DFT results

| Crystal | Symmetry | Case | Functional | Remark | Result | lab value |
|---|---|---|---|---|---|---|
| Cu6Ge (copper germanide) | R-3m | (21-37) slab | DFT (r2SCAN) | - | surface energy per unit area 1.4 J m⁻² | - |
| BiTeSe4 | P2/m | - | r2SCAN+D3 | - | average volume per atom 28 Å3/atom | - |
| RbSc3S4 (rubidium scandium sulfide) | P6_3/mmc | - | r2SCAN+rVV10 | - | net magnetization 0.0 μB/atom | - |
| Zr31InGa16 | Fmm2 | - | r2SCAN, harmonic | - | r2SCAN wavenumber of the lowest Γ-point optical phonon (negative when imaginary) 67 1/cm; r2SCAN maximum zone-center phonon frequency without the nonanalytic correction 233 1/cm; min. cell-doubling phonon freq. (r2SCAN, imaginary as negative) 55 1/cm; r2SCAN most negative phonon frequency (0 if no imaginary modes) 0 1/cm; highest r2SCAN phonon frequency 233 1/cm; phonon DOS centroid (r2SCAN) 150 1/cm | - |
| HfMoN2 (hafnium molybdenum nitride) | Pnma | (103) slab | DFT (r2SCAN) | - | surface energy per unit area 2.0 J m⁻² | - |
| intermetallic ThZr2Co9 | R-3m | - | DFT (r2SCAN) | - | max. atomic moment 1.55 μ_B; net magnetization 0.72 T; Fermi-level spin polarization magnitude 41 %; FM stabilisation energy against the most favourable competing order 30 meV per magnetic atom | - |
| monoclinic Y2O3 | C2/m | - | hybrid DFT (HSE06) | - | calculated smallest direct band-gap energy Eg,dir 5.84 eV; ρ_calc 5.49 g/cm3; energy above the lowest-energy combination of other phases 48 meV/atom | density = 5.41 g/cm³ (monoclinic, theoretical (X-ray) density); Y2O3 (cubic, Ia-3): band gap = 5.6 eV |
| intermetallic MnFe2Co | I4/mmm | - | DFT (r2SCAN) | - | average volume per atom 12 Å3/atom | - |
| intermetallic Fe2Al3 | I4/mmm | - | DFT (r2SCAN) | - | ΔE for the lowest-energy site swap of two unlike atoms 0.31 eV | - |
| D03 TaW3 | - | N(i) | DFT (r2SCAN) | - | N binding energy (one added atom) 0.08 eV; change in cell volume induced by one extra nitrogen atom 8.0 Å^3; change in the cell's net magnetic moment due to a single nitrogen interstitial 0.00 μ_B | - |
| Li5Cu2Ge2 | P-3m1 | - | r2SCAN+rVV10 | - | net magnetization 0.0 μB/atom | - |
| HgPb26 | Fm-3m | (111) surface | DFT (r2SCAN) | on the Pb side of (111), next to Pb | r2SCAN E_act for NH3_ads dissociation 2.00 eV; r2SCAN NH3(g) dissociative chemisorption barrier 1.76 eV; adsorption energy ΔE_ads of NH3 dissociated into neighboring fragments, calculated with r2SCAN 0.99 eV; r²SCAN transition state energy for dissociative chemisorption of NH3 1.758 eV | - |
| Rb2Cu2SnTe4 | Ibam | - | r2SCAN+rVV10 | - | average volume per atom 32 Å3/atom | - |
| Sc3Te (scandium telluride) | Cmcm | - | a learned potential, on slabs that it relaxed and DFT didn't | - | Wulff-averaged surface energy from slabs optimized by a machine learning interatomic potential without DFT relaxation 1.22 J m⁻²; relative area of the predominant {hkl} family on the equilibrium crystal shape (ECS), from MLIP-optimized slabs without DFT reoptimization 26 %; flatness of the equilibrium crystal shape from slabs relaxed with a machine-learning potential rather than DFT 1.11; Wulff shape elongation (MLIP-relaxed slabs, no DFT relaxation) 1; ECS sphericity from MLFF-relaxed slabs without DFT relaxation 0.97 | - |
| Sr4AuZn3 | P4/mmm | (104) surface | DFT (r2SCAN) | on (104), next to Sr and Zn, at a higher saddle than the lowest, with the bond at 1.16 Å | r²SCAN transition state energy for dissociative chemisorption of N2 0.112 eV | - |
| Nb2B (niobium boride) | I4/mcm | - | r2SCAN+rVV10 | - | ρ_calc 7.97 g/cm3; energy above the lowest-energy combination of other phases 91 meV/atom; E_coh per atom 7.13 eV per atom; N(EF) 0.54 per eV per atom | - |
| intermetallic ZnAl | R-3m | - | DFT (r2SCAN) | - | average volume per atom 15 Å3/atom | - |
| lanthanum diphosphide (LaP2) | Cc | - | DFT (r2SCAN) | - | average volume per atom 23 Å3/atom | volume = 22.77 Å³/atom (diffraction) |
| LuGaO3 (lutetium gallium oxide) | P6_3cm | - | a fit to the RPA's screening (on r2SCAN's bands) | - | inverse screening length 1.46 Å⁻¹ | - |
| AsSe2 | C2 | - | r2SCAN+rVV10 | - | calculated VBM–CBM gap 1.1 eV | - |
| MgZn3S4 | Pmn21 | (010) surface | DFT (r2SCAN) | - | surface energy per unit area 0.5 J m⁻² | - |
| Ra5V3O12F | P6_3/m | - | r2SCAN+rVV10 | - | net magnetization 0.0 μB/atom | - |
| Li2ZnW2O8 (lithium zinc tungsten oxide) | P-1 | - | r2SCAN+U | - | reaction energy for O2 evolution 6.12 eV per molecule; relative mass loss Δm/m0 for the first O2 release step 8.3 % | - |
| Ti3AlC2 | P63/mmc | dilute Se solute | DFT (r2SCAN) | - | enthalpy of solution of Se substituting for C 0.13 eV; enthalpy of solution of Se substituting for C at the solubility limit 2.62 eV; misfit volume of substitutional selenium on the carbon sublattice 13.4 Å^3 | - |
| Ca4Ni2CuC5 (calcium nickel copper carbide) | C2/m | (001) slab, spin-unpolarized | DFT (r2SCAN) | - | electron work function 1.6 eV | - |
| Zr4NbNi4P4 (zirconium niobium nickel phosphide) | I4/m | - | DFT (r2SCAN) | - | ρ_calc 7.20 g/cm3; energy above the lowest-energy combination of other phases 42 meV/atom; E_coh per atom 5.85 eV per atom; N(EF) 0.66 per eV per atom | - |
| (310) intermetallic AgAl2 surface | I4/mcm | - | DFT (r2SCAN) | - | surface energy per unit area 0.6 J m⁻² | - |
| Cs2HgSnTe4 (cesium mercury tin telluride) | I-42m | - | r2SCAN+rVV10 | - | ρ_calc 5.86 g/cm3; energy above the lowest-energy combination of other phases -23 meV/atom; E_coh per atom 2.70 eV per atom | - |
| rhombohedral PbNb2O6 | R3m | - | DFT (r2SCAN) | - | net magnetization 0.0 μB/atom | - |
| In7V8WO28 (indium vanadium tungsten oxide) | C2 | - | r2SCAN+U | - | max. atomic moment 1.30 μ_B; net magnetization 0.22 T; FM stabilisation energy against the most favourable competing order 1 meV per magnetic atom | - |
| Li12AuPa3Se16 (lithium gold protactinium selenide) | C2 | - | DFT (r2SCAN) | - | formation energy -1.3 eV per atom | - |
| Li7W5O16 | P1 | - | r2SCAN+U | - | ρ_calc 6.94 g/cm3; energy above the lowest-energy combination of other phases 57 meV/atom | - |